Simulation summary

At the DFT (LDA) level, a neutral Te-on-Sn antisite in SnSTe (I41md) (24-atom cell, from the pure elements) (remark: doubtful: it includes the strain energy of another functional's geometry) shows a formation enthalpy of 0.56 eV.

At the rMS-RPBEl level, the neutral Al vacancy in ordered CuIn0.5Al0.5SSe (C2) (supercell of 32 atoms) (remark: doubtful: the moment doesn't fit the electron count, so bands are partly filled on this k-mesh) shows a total spin moment per cell of 0.755 μB and a max. atomic spin moment m_s of 0.064 μB.

At the hybrid DFT (HSE06) level, the (11-20) surface of AgCu6 (R-3) (10.2 Å film) (remark: doubtful: it includes the strain energy of another functional's geometry) shows a surface energy per unit area of 1.37 J m⁻².

According to r2SCAN+D3(BJ), substitutional Cl on the S site (site 1 of 2) in a sheet of TiS2I2 (sublattice concentration 1/12) (remark: doubtful: it includes the strain energy of another functional's geometry) has a substitutional energy of 0.25 eV.

According to r2SCAN+D3(BJ)-ATM, V3PO7 (R3m) has a net magnetic moment μ of 0.55 μ_B/atom.

According to optB88-vdW, ZnSrO2 (Cmcm) has a V/N of 14.0 Å³ per atom. In the lab, ZnSrO2 (Pnma) shows a volume of 13.90 Å³/atom (diffraction).

According to DFT-PBEsol, the (10-10) surface of La3FeGa3Ge2 (P-62m) (6.2 Å film) has a surface energy per unit area of 1.05 J m⁻².

At the hybrid DFT (HSE06) level, a neutral Ag-on-K antisite in CsKAgSb (P21/m) (32-atom cell) shows a calculated maximum gap around the Fermi energy of 1.401 eV and a calculated energy gap between occupied and unoccupied states of 1.401 eV.

According to DFT-PBEsol, the (001) surface of Ca2RhN2 (I4/mmm) (18.4 Å film) has a surface energy per unit area of 0.87 J m⁻².

According to DFT (LDA), the (100) surface of In3Ga2AsSb4 (Imm2) (8.9 Å film) (remark: doubtful: it includes the strain energy of another functional's geometry) has a surface energy per unit area of 0.57 J m⁻².

At the DFT-PBEsol level, Pd3Sr2 (C2/c) shows a density of states within about 0.4 eV of the Fermi energy of 0.322 states/eV per atom.

At the GFN1-xTB (tight binding) level, Ga6Al2PNAs6 (Amm2) shows an incompressibility of 62 GPa.